## HfZrCoSi2 (I-4m2)
MACE-MPA-0 (machine-learned potential) results
mean atomic volume: 16 Å^3/atom

## Mn6CoAl (P4/mmm)
DFT (PBEsol) results
remark: doubtful
mean atomic volume: 11 Å^3/atom

## Cu2HgGeSeTe3 (Cm), -1.2% (001) biaxial strain
DFT (PBEsol) results
mean atomic volume: 26 Å^3/atom

## Pt3Cu4 (R3m), +3% (10-10) biaxial strain
DFT (PBEsol) results
mean atomic volume: 14 Å^3/atom

## BaAl2ZrO6 (P2_1/c), 2.5 GPa
PET-OMAD-S (machine-learned potential) results
mean atomic volume: 13 Å^3/atom

## C8H6N2O2S4 (P-1)
r²SCAN+D3(BJ)-ATM results
mean atomic volume: 12 Å^3/atom
experiment: volume 12.81 Å³/atom (298 K, diffraction)

## TaNb2VO10 (Cm), 8 GPa
DFT (PBEsol) results
mean atomic volume: 12 Å^3/atom

## CaNi3CuB (P6/mmm)
DFT (r2SCAN) results
mean atomic volume: 13 Å^3/atom

## KRbU2O6 (Fm-3m), uniaxial strain ∥ [111]: +3%
MACE-MPA-0 (machine-learned potential) results
mean atomic volume: 17 Å^3/atom

## SnS2 (R-3m), +1.2% uniaxial strain along [1-100]
HSE06+D3 results
mean atomic volume: 24 Å^3/atom

## Mn3Fe2Co (Cm)
MEAM (force field) results
mean atomic volume: 12 Å^3/atom

## MgSn2Zn3O6 (P4mm)
rev-vdW-DF2 results
mean atomic volume: 16 Å^3/atom